[HSEsol+SOC] Hf2TaSe4Te2 [P3m1], under uniaxial strain of +0.5% in the [1-100] direction: computed E_gap = 0.00 eV
[HSE06+D3(BJ)] SiTe2 [Ibam], +1.5% biaxial strain in the (001) plane, other dimensions held: computed E_gap = 0.43 eV
[r2SCAN] TiW2N3 [P63mc]: computed E_gap = 0.00 eV
[optB86b-vdW] wolframite-type ScNbO4 [P2/c]: computed E_gap = 3.54 eV; vs experiment: band gap = 4.8 eV (monoclinic wolframite-type, powder, UV-vis diffuse reflectance)